{"formula": "hexagonal Mn₃Ge", "case": "biaxially strained by -1.2% in the (11-20) plane", "xc": "GGA-PBEsol", "theoretical band gap [eV]": 0.0, "lab value": "unstrained Mn3Ge (phase not stated): band gap = 0 eV (a metal, no gap)"}
{"formula": "diamond (C)", "case": "ε_[110] = -1%, uniaxial", "xc": "DD-RSH-CAM", "theoretical band gap [eV]": 5.6, "lab value": "unstrained C (diamond, Fd-3m): band gap = 5.4 eV (0 K)"}
{"formula": "vacancy-ordered double perovskite Cs2PbCl6", "sg": "Fm-3m", "case": "on the lattice of Cs2GeCl6", "xc": "r²SCAN", "theoretical band gap [eV]": 1.6}
{"formula": "orthorhombic SnSi₇", "sg": "Pmm2", "case": "at p = 0.5 GPa", "xc": "r²SCAN", "theoretical band gap [eV]": 0.4}
{"formula": "LaVO4", "sg": "Pban", "xc": "DD-r²SCANH", "theoretical band gap [eV]": 4.6, "lab value": "LaVO4 (monoclinic monazite, P21/c): band gap = 3.5 eV (powder)"}
{"formula": "trigonal W₂SnS₄Se₂", "sg": "P3m1", "xc": "HSE", "theoretical band gap [eV]": 0.0}
{"formula": "monoclinic HfW₂ZrSi₄", "sg": "Pm", "xc": "HSE", "theoretical band gap [eV]": 0.0}
{"formula": "cubic HgTe", "sg": "F-43m", "case": "+3% [111] uniaxial strain, lateral dimensions fixed", "xc": "WC", "theoretical band gap [eV]": 0.0, "lab value": "unstrained HgTe (F-43m): band gap = 0.0 eV (300 K)"}
{"formula": "tetragonal Sr₂Co₂GaGe", "sg": "P4mm", "xc": "optB86b-vdW", "theoretical band gap [eV]": 0.0}
{"formula": "rhombohedral Bi", "sg": "R-3m", "xc": "HSE12", "theoretical band gap [eV]": 0.0, "lab value": "smallest direct gap = 0.01 eV (0 K, L-point gap of a semimetal, indirect band overlap)"}
{"formula": "tetragonal Ag₂CuSn", "sg": "P4/mmm", "xc": "HISS+SOC", "theoretical band gap [eV]": 0.0}
{"formula": "tetragonal YC₂", "case": "+2% [110] uniaxial strain, lateral dimensions fixed", "xc": "MS2", "theoretical band gap [eV]": 0.0, "lab value": "unstrained YC2 (CaC2 type (C11a), body-centred tetragonal, I4/mmm): band gap = 0 eV (a metal, no gap)"}
{"formula": "cubic TiAuGa", "sg": "F-43m", "xc": "r²SCAN-L", "theoretical band gap [eV]": 0.6}
{"formula": "GaAl2As2Sb", "sg": "I-4m2", "case": "+2.25% uniaxial strain along [100]", "xc": "PBEsol+D3", "theoretical band gap [eV]": 0.8}
{"formula": "InGaS2Se", "sg": "Cmc21", "case": "-2.25% uniaxial strain along [010]", "xc": "HSE06+D3(BJ)", "theoretical band gap [eV]": 2.4}
{"formula": "monoclinic Zr₂Mo₂CN", "sg": "P2/m", "xc": "HSE", "theoretical band gap [eV]": 0.0}